DFT results

Within GGA-PBE, trigonal Pb3La2Br12 in P-3 is found to have a calculated band gap of 2.93 eV.
monoclinic Na2ScInBr6 in C2/m was studied in HSE, where its calculated band gap equals 2.19 eV.
LiCl in P63mc was studied in r²SCAN, where its calculated band gap equals 6.69 eV. In experiments on LiCl (Fm-3m), the band gap is 9.4 eV.
Within HSE, tetragonal thallium fluoride in P4/nmm is found to have a calculated band gap of 3.61 eV.
cubic cesium hafnium iodide in Fm-3m was studied in HSEsol, where its calculated band gap equals 2.99 eV.
Ni3Fe3Se8 in R-3m was studied in r²SCAN, where its calculated band gap equals 0.00 eV.
Within r²SCAN, KFe2S3 in Cmcm is found to have a calculated band gap of 1.34 eV.
Within HSE, Cs4AgBiSe in R3m is found to have a calculated band gap of 0.75 eV.
monoclinic lithium oxalate in C2/m was studied in DD-r²SCANH, where its calculated band gap equals 7.06 eV.
Within DD-r²SCANH, tetragonal LiBS2O8 in P-4 is found to have a calculated band gap of 11.69 eV.
hexagonal K2LiAlF6 in P63mc was studied in r²SCAN0, where its calculated band gap equals 11.63 eV.
rhombohedral K3MnThCl9 in R-3 was studied in r²SCAN+U+rVV10, where its calculated band gap equals 4.51 eV.
Within r²SCAN, LaMoN3 in Pna21 is found to have a calculated band gap of 1.15 eV.
Within HSEsol, orthorhombic K2LiLuP2 in Ibam is found to have a calculated band gap of 2.08 eV.
orthorhombic thallium calcium chloride in Cmcm was studied in G0W0 with spin-orbit coupling, where its calculated band gap equals 6.20 eV.
hexagonal diamond Si in P63/mmc was studied in HSE, where its calculated band gap equals 0.97 eV. When it is measured, the band gap is 1.2 eV (4-layer polytype, optical transmission).
trigonal Li2ThF6 in P321 was studied in r²SCAN+rVV10, where its calculated band gap equals 7.38 eV.
tetragonal AgGaI4 in I-4 was studied in HSE, where its calculated band gap equals 3.32 eV.
tetragonal Tl4SnTe3 in I4/mcm was studied in HSE, where its calculated band gap equals 0.22 eV.
Within GGA-PBE, cubic Ba2EuNbO6 in Fm-3m is found to have a calculated band gap of 0.00 eV.
rhombohedral Li3Lu3Te2O12 in R3 was studied in HSE, where its calculated band gap equals 5.06 eV.
hexagonal BaAgSb in P-6m2 was studied in HSE, where its calculated band gap equals 0.37 eV.
hexagonal NaAlSiO4 in P-6 was studied in HSE, where its calculated band gap equals 6.81 eV.
Within HSE, KScS2 in P63/mmc is found to have a calculated band gap of 2.82 eV.